* Bi2SiO5 (space group Cmc21), -1.5% biaxial strain in the (100) plane, other dimensions held: HISS theoretical Eg 4.70 eV
* FrAu3S2 (space group P-3m1): r2SCAN meta-GGA me* 0.36 m_0
* Ga4PAsSb2 (space group Amm2): SevenNet-0 (machine-learned potential) cell volume per atom 25.8 Å³/atom
* Ni6Zn2C (space group Fm-3m): HSE06 hybrid DFT Poisson's ratio (Hill) 0.308, vL (polycrystal) 5.942 km s⁻¹, polycrystalline transverse sound velocity 3.128 km s⁻¹, elastic Debye temperature θD 474.9 K
* TiTa2Mo6 (space group P-31m): HSE06 hybrid DFT DOS within ~0.2 eV of EF 0.520 states/eV per atom
* Hf3FeRh2 (space group P4/mmm): r²SCAN+SOC (remark: doubtful) net spin moment 0.22 μ_B/atom
* ScZnIn (space group F-43m): DFT (PBEsol) (remark: doubtful) electron-phonon coupling strength λ 0.115, mean free path of electrons at room temperature 16.63 nm
* Y2HfN3 (space group I4/mmm): revTPSS DOS within ~0.2 eV of EF 0.180 states/eV per atom
* GaAsS4 (space group I-4): DFT-LDA (remark: doubtful: it relaxed to a cell whose proportions differ from the given one's by over 8%) reciprocal of the direction-averaged inverse hole effective mass 0.718 m_0, Hill-averaged shear modulus GH 17.99 GPa, VRH-averaged elastic modulus E 44.44 GPa, elastic stiffness c11 46.26 GPa, elastic stiffness c12 5.12 GPa
* La5AgS8 (space group F-43m): revTPSS (remark: doubtful: it includes the strain energy of another functional's geometry) formation enthalpy -1.85 eV per atom
* LaLuInF7 (space group Amm2): r2SCAN meta-GGA theoretical Eg 4.33 eV
* In6AlP7 (space group I-4m2): AM05 (remark: doubtful: it includes the strain energy of another functional's geometry) formation enthalpy -0.25 eV per atom
* Ta2MoCN2 (space group Pm): MACE-MPA-0 (machine-learned potential) (remark: doubtful: it relaxed to a cell whose proportions differ from the given one's by over 8%) Hill-averaged shear modulus GH 77.65 GPa, VRH-averaged elastic modulus E 212.0 GPa, Poisson's ratio (Hill) 0.365, vL (polycrystal) 5.452 km s⁻¹, polycrystalline transverse sound velocity 2.514 km s⁻¹, elastic Debye temperature θD 376.7 K
* Ta2Se3 (space group P21/m), +2.4% biaxial strain in the (100) plane, other dimensions held: HSE06 hybrid DFT DOS within ~0.2 eV of EF 0.275 states/eV per atom, strain-induced change in total energy 12.47 meV/atom, half-trace of the in-plane stress tensor (compression negative) 4.065 GPa
* HfIn2 (space group P4/mmm): DFT (PBEsol) cell volume per atom 22.8 Å³/atom
* AgInTe2 (space group P-4m2): revTPSS cell volume per atom 33.8 Å³/atom; vs experimental value: AgInTe2 (I-42d): volume 33.02 Å³/atom (diffraction)
* Cd4Hg2STe5 (space group P3m1), +1% biaxial strain in the (0001) plane: PET-OMAD-S (machine-learned potential) (remark: without LO-TO splitting) top zone-centre optical mode 262 cm^-1
* LiAlC (space group F-43m): PBEsol+D3(BJ) formation enthalpy -0.15 eV per atom
* PtPd2Cu (space group Cmmm): r2SCAN meta-GGA DOS within ~0.2 eV of EF 0.950 states/eV per atom, average vF 3.959 10⁵ m/s, Drude ħω_p (rms average over x, y and z) 6.814 eV, (ρλ)_avg over directions 6.148 10⁻¹⁶ Ω m²
* Pt5Ag (space group Cmmm), on the lattice of Pt5Cu: HSE06 hybrid DFT DOS within ~0.2 eV of EF 0.636 states/eV per atom
* Au5GaSb (space group P4/mmm): r2SCAN meta-GGA cell volume per atom 19.2 Å³/atom
* Au4InSn3 (space group Pmm2), on the lattice of Au4AgSn3: DFT-LDA (remark: doubtful: it relaxed to a cell whose proportions differ from the given one's by over 8%) DOS within ~0.2 eV of EF 0.306 states/eV per atom
* RbCsMgBrCl3 (space group I4mm), +1% biaxial strain in the (001) plane: SCAN+rVV10 theoretical Eg 5.27 eV
* LiGaSTe (space group Cc): r2SCAN meta-GGA frequency of the lowest Γ-point optical mode (negative values denote imaginary frequencies) 68.68 cm^-1, average high-frequency dielectric constant 5.806, long-wavelength index of refraction (isotropic average) 2.410